Simulation summary

At the PET-OMAD-S (machine-learned potential) level, Mg2SSe (R-3m) (at 2.5 GPa) shows a volume of 18 Å³/atom.

According to HSE, La2AlTe (Cmcm) (remark: without LO-TO splitting) has a highest zone-center phonon frequency of 278 cm-1.

According to r²SCAN, InGa2SbAs4 (Pmm2) (on the lattice of InGa2AlAs4) has a lowest optical phonon at the zone centre (negative if imaginary) of -59.60 cm⁻¹.

According to r²SCAN, Li3Y2ScS3Te3 (P31m) has a hole mass (harmonic mean over directions) of 0.387 m_e, a highest zone-centre vibration of the computed cell of 381.0 cm⁻¹ and an energy of mixing from LiYSTe and LiScSTe in the P3m1 structure of 5.272 meV/atom.

According to r²SCAN, intermetallic La₂Pt₄ZnAg₃ (C222, No. 21) (-2% biaxial strain parallel to (100)) (remark: without LO-TO splitting) has a highest zone-center phonon frequency of 198 cm-1.

At the WC level, Pd2HgCu3 (P4/mmm) shows a density of states within about 0.2 eV of the Fermi level of 0.292 states/eV per atom.

According to mBEEF, CsK₂Br₃ (cesium potassium bromide) (Immm, No. 71) has a mean electron effective mass of 0.43 m_e.

According to DD-RSH-CAM, ordered In₀.₅Al₀.₅P (P3m1, No. 156) (-1.5% biaxial strain parallel to (0001)) has a calculated band gap of 2.1 eV. In experiments on In0.5Al0.5P (alloy, F-43m), the smallest direct gap is 2.69 eV (film, 5 K).

According to r2SCAN+D4+SOC, Cd3Al3Bi3SeS2 (Cm) (remark: doubtful: it includes the strain energy of another functional's geometry) has a formation energy of -0.4 eV/atom.

According to HSE, Li7P (Fm-3m) has a calculated band gap of 0.0 eV.

According to r²SCAN, V₂AlO (vanadium aluminum oxide) (P6₃/mmc, No. 194) has a density of states within about 0.2 eV of the Fermi level of 0.718 states/eV per atom.

At the HSE level, Si (P21/m) (at 4 GPa) shows a calculated band gap of 0.8 eV. In the lab, Si (phase not stated) at ambient pressure shows a band gap of 1.12 eV (indirect, intrinsic).